Simulation summary

Compound; Space group; System; Theory; Remark; Result; lab value
LaIrCl; P4/nmm; -; r2SCAN+rVV10; -; formation energy per atom -1.5 eV/atom; -
Hf3Pd4Ge; Im-3m, no. 229; -; r2SCAN-L; -; magnetic moment 0.0 μB per atom; -
HoGaBr6; P21/c, no. 14; without spin polarization; r2SCAN+rVV10; -; formation energy per atom -1.5 eV/atom; -
post-spinel NaCrTiO4; -; -; r2SCAN+U; -; volume per atom 10 Å³/atom; -
Sr2InAlO5; P-1, no. 2; -; DFT (r2SCAN); -; magnetic moment 0.0 μB per atom; -
Nb2RuRh4Pt; I4/mmm, no. 139; -; DFT (r2SCAN); the crystal is unstable; exothermicity of reaction with solid S 1.81 eV per S atom; -
Mn2InCrS6; C2/m, no. 12; -; r2SCAN+rVV10; -; "crystallographic density D_x 4.03 g/cm^3; E_coh 4.05 eV/atom; D(E_F) 0.253 per eV per atom"; -
SnAsTe; P-3m1, no. 164; -; r2SCAN+rVV10; -; formation energy per atom -0.1 eV/atom; -
BaGeO2(SO4); P21, no. 4; -; DFT (r2SCAN); -; "crystallographic density D_x 4.21 g/cm^3; E_compound − E_competing phases 58 meV/atom; E_coh 5.06 eV/atom"; -
LaFe4Ga8; I4/mmm, no. 139; -; DFT (r2SCAN); -; volume per atom 15 Å³/atom; -
ScPd2Ge; Fm-3m, no. 225; -; DFT (r2SCAN); -; formation energy per atom -0.8 eV/atom; -
Ag2Co(SO4)F3; P1, no. 1; start: HSE06; G₀W₀@HSE06; -; "E_g (G0W0/HSE06) 3.43 eV; smallest same-spin direct gap from G0W0 on top of HSE06 3.46 eV; energy separation between spin-up and spin-down conduction band minima from one-shot GW on HSE06 0.00 eV; splitting between majority- and minority-spin valence band edges in HSE06-based G0W0 0.00 eV"; -
SnIrTeSe6; P2/m, no. 10; -; r2SCAN+rVV10; -; volume per atom 24 Å³/atom; -
Fe2CuAuP2; Cm; -; r2SCAN+rVV10; the magnetic order is undecided; magnetic moment 0.1 μB per atom; -
Tm2B31C4; P-3m1, no. 164; -; DFT (r2SCAN); -; "crystallographic density D_x 4.07 g/cm^3; E_compound − E_competing phases 16 meV/atom; D(E_F) 0.07 per eV per atom"; -
SiI4; I-42m, no. 121; (101)-oriented surface; DFT (r2SCAN); -; E_surf 0.0 J m-2; -
HfTiCr2Ge2; P-62m, no. 189; (0001)-oriented surface; DFT (r2SCAN); -; E_surf 2.0 J m-2; -
MnFe5; P6/mmm, no. 191; -; DFT (r2SCAN); -; formation energy per atom 0.3 eV/atom; -
ZnCN2; I-4m2, no. 119; -; r2SCAN+rVV10; -; volume per atom 13 Å³/atom; ZnCN2 (I-42d): volume 13.16 Å³/atom (293 K, diffraction)
Zn2CrS4; Cm, no. 8; -; r2SCAN+rVV10; -; volume per atom 19 Å³/atom; -
Mn2SiO5; I41/a, no. 88; -; DFT (r2SCAN); -; "crystallographic density D_x 4.10 g/cm^3; E_compound − E_competing phases 78 meV/atom; E_coh 5.52 eV/atom"; -
Ni2VSb; P63/mmc, no. 194; -; DFT (r2SCAN); -; formation energy per atom -0.1 eV/atom; -
Sn2PO4F; C2/c, no. 15; -; the learned potential PET-MAD, at its own relaxed structure and not DFT's; -; "volume V after geometry optimisation with a machine-learned force field 15.98 Å³/atom; ML-potential energy of formation for structures optimised with the same potential -2.026 eV/atom; MLIP energy above competing phases (MLIP-relaxed structures) 45 meV/atom"; -
BaMnRuH6; P63mc, no. 186; -; DFT (r2SCAN); -; calculated energy band gap 2.1 eV; -
glaserite-type K3Na(SeO4)2; P-3m1, no. 164; -; AFQMC on cohesion (against r2SCAN); -; AFQMC correction to the cohesive energy 0.01 eV/atom; -
chalcopyrite MgSiN2; -; (110)-oriented surface; DFT (r2SCAN); -; E_surf 2.3 J m-2; -
Zr2SiO6; C2, no. 5; -; DFT (r2SCAN); -; magnetic moment 0.0 μB per atom; -
LiBiSe2; Fd-3m, no. 227; (100)-oriented surface; r2SCAN+rVV10; -; ionization potential 5.0 eV; -
YRhOsS5; C2/m, no. 12; -; r2SCAN+rVV10; -; volume per atom 17 Å³/atom; -
Cu5MoO4; C2/c; -; DFT (r2SCAN); -; volume per atom 16 Å³/atom; -
ZnRh2O5; P63/mmc, no. 194; -; DFT (r2SCAN); -; volume per atom 12 Å³/atom; -
ScFeAl; Imma, no. 74; -; DFT-PBEsol; -; magnetic moment 0.4 μB per atom; -